Computed values

At the DFT-r2SCAN level, Mo8O15N (P-1, triclinic) shows a modulus of rigidity of 129 GPa and a Young's modulus E of 336 GPa.
At the DFT-r2SCAN level, TiVB4 (P6/mmm, hexagonal) shows a modulus of rigidity of 264 GPa and a Young's modulus E of 601 GPa.
At the DFT-r2SCAN level, OsTc7N4 (P6_3/mmc, hexagonal) shows a modulus of rigidity of 189 GPa and a Young's modulus E of 484 GPa.
According to DFT-r2SCAN, Ca3LaBiTe3 (P4/mmm) has a modulus of rigidity of 27 GPa and a Young's modulus E of 66 GPa.
According to DFT-r2SCAN, SrRhGa4Si2 (P4/mmm, tetragonal) has a modulus of rigidity of 29 GPa and a Young's modulus E of 79 GPa.
According to DFT-PBEsol, Bi7Pt10O24 (P1, triclinic) has a modulus of rigidity of 46 GPa and a Young's modulus E of 124 GPa.
At the DFT-r2SCAN level, Ta6Fe7 (R-3m, rhombohedral) shows a modulus of rigidity of 103 GPa and a Young's modulus E of 261 GPa. As measured, it has a Young's modulus of 269 GPa (nanoindentation).
According to DFT-r2SCAN, Ta2NiBe3 (R-3m) has a modulus of rigidity of 115 GPa and a Young's modulus E of 287 GPa.
According to DFT-r2SCAN, Y5Ir2Bi (I4/mcm, tetragonal) has a modulus of rigidity of 22 GPa and a Young's modulus E of 58 GPa.
According to r2SCAN+U, VWO4 (P-1, triclinic) has a modulus of rigidity of 94 GPa and a Young's modulus E of 246 GPa.
At the DFT-r2SCAN level, Ca3GaN (Pm-3m, cubic) shows a modulus of rigidity of 40 GPa and a Young's modulus E of 97 GPa.
According to DFT-r2SCAN, ordered Zr0.5Ti0.5N (R-3m, rhombohedral) has a modulus of rigidity of 168 GPa and a Young's modulus E of 418 GPa.